Calculated properties

Crystal & Symmetry & System & measured & Functional & Result \\
\hline
MgZr2Rh & P4mm & - & - & optB88-vdW & near-Fermi-level density of states (DOS, window half-width ≈ 0.2 eV) 0.517 states/eV per atom; average Fermi velocity 3.943 10⁵ m/s \\
InBSb2 & C222 & - & - & MS2 & near-Fermi-level density of states (DOS, window half-width ≈ 0.2 eV) 0.471 states/eV per atom; average Fermi velocity 7.839 10⁵ m/s \\
Nb2Ru6B & Fm-3m & - & - & DFT-PBEsol & lowest Γ-point phonon frequency excluding acoustic modes (imaginary reported as negative) 122.5 cm^-1; EPC constant λ 0.510; 300 K electron mean free path 6.327 nm \\
ordered Mg0.5Zn0.5O & P-4m2 & +2% (001) biaxial strain & Mg0.5Zn0.5O (alloy, P63mc): band gap 4.5 eV (film) & hybrid DFT (HSE06) & theoretical direct gap E_g,dir 3.465 eV \\
NaO4Cl & I-42m & - & - & DFT (LDA) & theoretical direct gap E_g,dir 6.597 eV \\
CuAgIn & Cc & - & - & DFT (r2SCAN) & theoretical electronic band gap 0.00 eV \\
L12 Ni3Fe & - & - & ordered moment 2.97 μB (for Fe, neutron diffraction) & hybrid DFT (HSE06) & near-Fermi-level density of states (DOS, window half-width ≈ 0.2 eV) 0.172 states/eV per atom; degree of spin polarisation around E_F 29.34 %; max. atomic spin moment m_s 3.569 Bohr magnetons \\
ordered Sn0.2Si0.3Ge0.5 & R3m & - & - & hybrid DFT (HSE06) & CBM effective mass 0.15 m₀ \\